At the r²SCAN level, Ce1 Na2 O3 (C2/m, #12) shows a volume of 14.2 Å³/atom.
According to r²SCAN, Cs1 Si16 Te4 Zr22 (Cmmm, #65) has a volume of 21.1 Å³/atom.
At the MS2 level, Sr7Nb2O12 (P2/c) shows a volume of 15.5 Å³/atom.
At the r²SCAN level, Tl15Sr16AuBr32Cl16 (P2) shows a volume of 34.3 Å³/atom.
According to optB86b-vdW, ordered BSe<sub>0.5</sub>S<sub>0.5</sub> (P3m1, #156) has a volume of 15.2 Å³/atom.
According to r²SCAN, Ir16Be8Al8H (Fmm2) (no spin) has a volume of 11.8 Å³/atom.
At the r²SCAN level, C3 Ca1 Pd1 (P6/mmm, #191) shows a volume of 13.7 Å³/atom.
According to r²SCAN, Ga1 Te2 Ti1 (P6<sub>3</sub>/mmc, #194) has a volume of 26.0 Å³/atom.
At the HSE06 level, Gd1 Na1 Ni12 O32 Zn6 (Cm, #8) shows a volume of 10.0 Å³/atom.
According to HSE06+D3, Cl1 F2 Sc1 (Cmmm, #65) has a volume of 20.0 Å³/atom.
At the r²SCAN level, Nb6As2S7 (Cm) shows a volume of 18.1 Å³/atom.
According to r²SCAN, Sc3Ni2Si2I (P63/mmc) has a volume of 18.7 Å³/atom.
At the r²SCAN level, O6 Sc4 Y1 (Cmcm, #63) shows a volume of 11.5 Å³/atom.
According to r2SCAN+U, β′-Eu<sub>2</sub>Mo<sub>3</sub>O<sub>12</sub> has a volume of 17.4 Å³/atom. As measured, it has a volume of 17.17 Å³/atom (300 K, diffraction).
According to LDA, Cd4 Hf6 N3 Tl2 (C2/m, #12) has a volume of 16.9 Å³/atom.
According to r²SCAN, AlGe14As (R3m) has a volume of 23.0 Å³/atom.